{"formula": "Cu4MgP2", "sg": "P42/mnm, no. 136", "case": "start: r²SCAN", "xc": "G0W0 from r2SCAN", "lifetime of electrons at 2 eV by G0W0 [fs]": 12.0, "inelastic mean free path of electrons at 2 eV by G0W0 [nm]": 7.4, "lifetime of holes at 2 eV by G0W0 [fs]": 8.9, "inelastic mean free path of holes at 2 eV by G0W0 [nm]": 3.1, "inelastic mean free path of electrons at 5 eV by G0W0 [nm]": 2.5}
{"formula": "silver diphosphide (AgP2)", "sg": "P21/c, no. 14", "xc": "r2SCAN+rVV10", "calculated band gap [eV]": 0.8}
{"formula": "Pt2Pd3Ba8", "sg": "C2/m, no. 12", "xc": "the Boltzmann equation for a metal (r2SCAN, scaled by Ziman's formula, with PBEsol's spin-orbit correction)", "phonon-limited resistivity at 77 K by Ziman's formula [μΩ cm]": 11.53}
{"formula": "Tc5Si3", "sg": "P63/mcm", "case": "(10-11) surface", "xc": "DFT (r2SCAN)", "work function [eV]": 4.6}
{"formula": "MoBe2C2", "sg": "P63/mmc", "xc": "hybrid DFT (HSE06)", "calculated band gap [eV]": 0.2}
{"formula": "Bi5K11O12", "sg": "Cm, no. 8", "xc": "r2SCAN+rVV10", "calculated band gap [eV]": 1.3}
{"formula": "Zr6S", "sg": "F222", "xc": "DFT (r2SCAN)", "formation energy [eV per atom]": -0.5}
{"formula": "ordered In0.8Ga0.2N", "sg": "Pna21, no. 33", "xc": "r2SCAN+rVV10", "formation energy [eV per atom]": -0.2}
{"formula": "germanium ditelluride (GeTe2)", "sg": "P-3m1, no. 164", "xc": "r2SCAN+D4", "shear modulus [GPa]": 10, "Young's modulus [GPa]": 27}
{"formula": "bcc hafnium", "xc": "DFT (r2SCAN)", "formation energy [eV per atom]": 0.2}
{"formula": "aluminum monoxycarbide (Al2CO)", "sg": "Pmc21, no. 26", "xc": "DFT (r2SCAN)", "density [g/cm³]": 3.07, "energy above competing phases [meV/atom]": 74, "cohesive energy [eV/atom]": 5.84, "observed": "Al2CO (wurtzite, P63mc): density = 3.09 g/cm³ (X-ray density)"}
{"formula": "tungsten aluminum boride MAB phase", "case": "gap: HSE06, wavelength: 365, period: 100, width: 30, height: 180", "xc": "r2SCAN, with independent particles", "film's refractive index n at 365 nm": 4.13, "film's extinction coefficient k at 365 nm": 2.42}
{"formula": "Be2Si5S12", "sg": "P-42m", "case": "temperature: 300", "xc": "Boltzmann equation in PET-MAD, on a structure that the potential relaxed and DFT didn't", "mean lattice thermal conductivity at 300 K by the Boltzmann equation in a learned potential [W/(m K)]": 6.34, "lattice thermal conductivity in its best direction at 300 K by the Boltzmann equation in a learned potential [W/(m K)]": 10.73, "lattice thermal conductivity in its worst direction at 300 K by the Boltzmann equation in a learned potential [W/(m K)]": 4.14, "ratio of the best direction's lattice thermal conductivity to the worst's at 300 K by the Boltzmann equation in a learned potential": 2.59, "mean lattice thermal conductivity with one isotope of each element at 300 K by the Boltzmann equation in a learned potential [W/(m K)]": 6.45, "mean width of the phonons, as a share of their frequency, at 300 K by the Boltzmann equation in a learned potential [%]": 1.00}
{"formula": "β-zirconium molybdate(110) surface", "xc": "DFT (r2SCAN)", "surface energy [J/m²]": 0.6}
{"formula": "Mg3Te2Se2", "sg": "P21/c", "xc": "HSEsol", "calculated least direct gap [eV]": 2.49, "calculated band gap with spin-orbit coupling [eV]": 2.14, "density [g/cm³]": 4.20, "energy above competing phases [meV/atom]": 77}
{"formula": "Tl2GaGe2Si2BO12", "sg": "I-4", "case": "(100) surface", "xc": "DFT (r2SCAN)", "surface energy [J/m²]": 1.1}
{"formula": "LiCaFeAs2", "sg": "Cccm", "case": "double counting: fixed, bands: r2scan, kelvin: 600, wavelength: 5000", "xc": "r2SCAN+DMFT at 600 K with no U on the anions and a fixed double counting, paramagnetic, from the conductivity under 0.5 eV", "plasma energy of the conductivity under 0.5 eV by DMFT [eV]": 2.59}
{"formula": "TaLuPbCaO6", "sg": "P21, no. 4", "xc": "DFT (r2SCAN)", "volume [Å³ per atom]": 13}
{"formula": "Fe3MnO4", "sg": "P-1, no. 2", "xc": "r2SCAN+U", "bulk modulus [GPa]": 165}
{"formula": "rock salt magnesium telluride", "xc": "hybrid DFT (HSE06)", "calculated least direct gap [eV]": 3.08, "calculated band gap with spin-orbit coupling [eV]": 0.77, "density [g/cm³]": 4.83, "energy above competing phases [meV/atom]": 70, "observed": "MgTe (F-43m): band gap = 3.5 eV (quoted in the Experimental column of Table 1); MgTe (phase not stated): density = 3.86 g/cm³ (hexagonal); MgTe (zincblende, F-43m): band gap = 3.4 eV (direct, low temperature)"}
{"formula": "Ti2ScB4C(01-15) surface", "sg": "R-3m, no. 166", "xc": "DFT (r2SCAN)", "surface energy [J/m²]": 3.0}
{"formula": "ScCuS2(01-11) surface", "sg": "P3m1, no. 156", "xc": "DFT (r2SCAN)", "remark": "may be polar", "surface energy [J/m²]": 0.6}
{"formula": "PtGeTe", "sg": "P213, no. 198", "xc": "Boltzmann transport at a constant relaxation time (r2SCAN's bands fitted to HSE06's, with spin-orbit coupling)", "Seebeck coefficient with 10²¹ electrons per cm³ at 600 K from the bands alone [μV/K]": -113, "conductivity mass with 10²¹ holes per cm³ at 600 K [mₑ]": 0.35, "Seebeck coefficient with 10²¹ holes per cm³ at 600 K from the bands alone [μV/K]": 88, "ratio of the best axis's peak power factor with electrons at 600 K to the worst axis's at that doping": 1.0, "ratio of the best axis's peak power factor with holes at 600 K to the worst axis's at that doping": 1.0, "complexity factor with 10²¹ electrons per cm³ at 600 K": 4.8}
{"formula": "ScNbO4", "sg": "P21212", "xc": "DFT (r2SCAN)", "static dielectric constant": 94}